Computed values

We ran HSE on CaLaNS (space group R3m) and found that its electronic permittivity is 5.83, its refractive index is 2.42, its birefringence is 0.114, its reflectance below the gap is 0.172 and its electronic polarisability is 12.2 Å³ per formula unit. When V2Zn4O9 (space group P2_1) is calculated with r²SCAN, the electronic permittivity is 4.27, the ionic permittivity is 8.54, the refractive index is 2.07, the birefringence is 0.048, the reflectance below the gap is 0.121 and the electronic polarisability is 22.5 Å³ per formula unit. When NaUO5B (space group Pbcm) is calculated with r²SCAN, the electronic permittivity is 3.39, the refractive index is 1.84, the birefringence is 0.275, the reflectance below the gap is 0.088, the electronic polarisability is 11.3 Å³ per formula unit and the highest polar longitudinal frequency is 1408 cm-1. When V3OF5 (space group C2/m) is calculated with PBEsol+U, the electronic permittivity is 10.1, the ionic permittivity is 6.79, the refractive index is 3.19, the birefringence is 2.599, the reflectance below the gap is 0.273 and the electronic polarisability is 19.1 Å³ per formula unit. When Mg2ZrTiN4 (space group P2/m) is calculated with HSE, the electronic permittivity is 7.97, the refractive index is 2.82, the birefringence is 0.502, the reflectance below the gap is 0.227 and the electronic polarisability is 14.2 Å³ per formula unit. We ran r2SCAN+U and HSE06 on V2Co2O7 (space group P2_1/c) and found that its electronic permittivity is 4.48, its ionic permittivity is 4.83, its refractive index is 2.12, its birefringence is 0.129, its reflectance below the gap is 0.128 and its electronic polarisability is 16.5 Å³ per formula unit. When HfI4 (space group C2/c) is calculated with r2SCAN and r2SCAN+rVV10, the electronic permittivity is 4.76, the ionic permittivity is 2.20, the refractive index is 2.18, the birefringence is 0.124, the reflectance below the gap is 0.138 and the electronic polarisability is 26.8 Å³ per formula unit. When BaGeV2O8 (space group C2/m) is calculated with r²SCAN, the electronic permittivity is 3.57, the ionic permittivity is 6.89, the refractive index is 1.89, the birefringence is 0.077, the reflectance below the gap is 0.095 and the electronic polarisability is 19.4 Å³ per formula unit. We ran r2SCAN and r2SCAN+rVV10 on ZnBa2SbN (space group P2_1/m) and found that its electronic permittivity is 8.65, its ionic permittivity is 13.1, its refractive index is 2.94, its birefringence is 0.678, its reflectance below the gap is 0.243 and its electronic polarisability is 24.2 Å³ per formula unit. When WOBr4 (space group I4) is calculated with HSE, the electronic permittivity is 5.40, the refractive index is 2.32, the birefringence is 0.215, the reflectance below the gap is 0.159 and the electronic polarisability is 22.3 Å³ per formula unit. We ran HSE on Ti2Ba3O7 (space group Fmm2) and found that its electronic permittivity is 4.49, its refractive index is 2.12, its birefringence is 0.040, its reflectance below the gap is 0.129 and its electronic polarisability is 22.2 Å³ per formula unit. We ran r2SCAN+U and HSE06 on clinopyroxene CoGeO3 and found that its electronic permittivity is 3.67, its ionic permittivity is 5.02, its refractive index is 1.92, its birefringence is 0.053, its reflectance below the gap is 0.099 and its electronic polarisability is 6.23 Å³ per formula unit. When PbFe3PO14SH6 (R3m) is measured, the refractive index is 1.93 (corkite, at 589 nm, in the basal plane). When corkite (PbFe3PO14SH6) is calculated with r2SCAN+U and HSE06, the electronic permittivity is 3.51, the ionic permittivity is 21.8, the refractive index is 1.87, the birefringence is 0.011, the reflectance below the gap is 0.092 and the electronic polarisability is 28.2 Å³ per formula unit. When Ga2SiTe (space group I-42d) is calculated with HSE, the electronic permittivity is 11.4, the refractive index is 3.37, the birefringence is 0.031, the reflectance below the gap is 0.295 and the electronic polarisability is 18.9 Å³ per formula unit. When CuGd2O4 (I4/mmm) is measured, the electronic permittivity is 5.9 (single crystal, in the basal plane, 300 K, infrared reflectance). When CuGd2O4 (space group Cmce) is calculated with r2SCAN and HSE06, the electronic permittivity is 4.66, the ionic permittivity is 11.4, the refractive index is 2.16, the birefringence is 0.257, the reflectance below the gap is 0.135 and the electronic polarisability is 11.8 Å³ per formula unit. Experiment gives MgS (Fm-3m) a refractive index of 2.268 (at 589 nm, 298 K). Experiment gives MgS (rock-salt, Fm-3m) an electronic permittivity of 5.11. We ran HSE on MgS (space group P6_3mc) and found that its electronic permittivity is 3.75, its refractive index is 1.94, its birefringence is 0.007, its reflectance below the gap is 0.102 and its electronic polarisability is 5.18 Å³ per formula unit. When Au2K2P2Se6 (space group C2/m) is calculated with r2SCAN and r2SCAN+rVV10, the electronic permittivity is 6.19, the refractive index is 2.49, the birefringence is 0.136, the reflectance below the gap is 0.182, the electronic polarisability is 48.3 Å³ per formula unit and the highest polar longitudinal frequency is 487 cm-1. When CdCu2O4 (space group I4_1/amd) is calculated with r²SCAN, the electronic permittivity is 6.71, the ionic permittivity is 7.84, the refractive index is 2.59, the birefringence is 0.780, the reflectance below the gap is 0.196 and the electronic polarisability is 13.4 Å³ per formula unit. We ran HSE on HgNa2O2 (space group I4/mmm) and found that its electronic permittivity is 3.27, its refractive index is 1.81, its birefringence is 0.182, its reflectance below the gap is 0.083 and its electronic polarisability is 7.85 Å³ per formula unit. In experiments on CaB3O6H (fabianite, P21/c), the refractive index is 1.6085 (at 589 nm, least principal value). When CaB3O6H (space group Pna2_1) is calculated with HSE, the electronic permittivity is 2.61, the refractive index is 1.62, the birefringence is 0.034, the reflectance below the gap is 0.055 and the electronic polarisability is 8.57 Å³ per formula unit. When FeLi3Na2O4 (space group Pnnm) is calculated with r2SCAN+U and HSE06, the electronic permittivity is 2.94, the ionic permittivity is 6.97, the refractive index is 1.71, the birefringence is 0.022, the reflectance below the gap is 0.069 and the electronic polarisability is 10.0 Å³ per formula unit. We ran r²SCAN on GaScSr2S5 (space group Cmc2_1) and found that its electronic permittivity is 5.37, its ionic permittivity is 8.13, its refractive index is 2.32, its birefringence is 0.109, its reflectance below the gap is 0.158 and its electronic polarisability is 29.2 Å³ per formula unit. When ZrAsO4 (space group Cm) is calculated with HSE, the electronic permittivity is 3.49, the refractive index is 1.87, the birefringence is 0.144, the reflectance below the gap is 0.091 and the electronic polarisability is 9.66 Å³ per formula unit. When PtP2O6F2 (space group P-3) is calculated with HSE, the electronic permittivity is 3.04, the refractive index is 1.74, the birefringence is 0.215, the reflectance below the gap is 0.073 and the electronic polarisability is 13.1 Å³ per formula unit. We ran r²SCAN on Sm4N2S3 (space group C2/m) and found that its electronic permittivity is 6.13, its ionic permittivity is 9.18, its refractive index is 2.48, its birefringence is 0.081, its reflectance below the gap is 0.180 and its electronic polarisability is 30.9 Å³ per formula unit. We ran HSE on C2H3CuN4 (space group P2_1/c) and found that its electronic permittivity is 3.27, its refractive index is 1.81, its birefringence is 0.266, its reflectance below the gap is 0.083 and its electronic polarisability is 9.29 Å³ per formula unit. When CrCaF4 (space group I4/mcm) is calculated with r2SCAN+U and HSE06, the electronic permittivity is 2.29, the ionic permittivity is 4.64, the refractive index is 1.51, the birefringence is 0.004, the reflectance below the gap is 0.042 and the electronic polarisability is 5.57 Å³ per formula unit. We ran HSE on GeRuSe (space group Pmn2_1) and found that its electronic permittivity is 16.3, its refractive index is 4.04, its birefringence is 0.437, its reflectance below the gap is 0.364 and its electronic polarisability is 10.4 Å³ per formula unit. When TeOF2 (space group P21) is calculated with r²SCAN, the electronic permittivity is 3.10, the ionic permittivity is 7.36, the refractive index is 1.76, the birefringence is 0.055, the reflectance below the gap is 0.076 and the electronic polarisability is 6.03 Å³ per formula unit. We ran HSE on CoMgF6 (space group P-31c) and found that its electronic permittivity is 2.64, its refractive index is 1.63, its birefringence is 0.003, its reflectance below the gap is 0.057 and its electronic polarisability is 7.37 Å³ per formula unit. We ran r2SCAN+U and HSE06 on Fe3Ba2O8 (space group P-1) and found that its electronic permittivity is 5.39, its ionic permittivity is 13.8, its refractive index is 2.32, its birefringence is 0.728, its reflectance below the gap is 0.158 and its electronic polarisability is 25.9 Å³ per formula unit. When Zn2SrF6 (space group C2/m) is calculated with r²SCAN, the electronic permittivity is 2.15, the ionic permittivity is 5.38, the refractive index is 1.47, the birefringence is 0.020, the reflectance below the gap is 0.036 and the electronic polarisability is 8.71 Å³ per formula unit.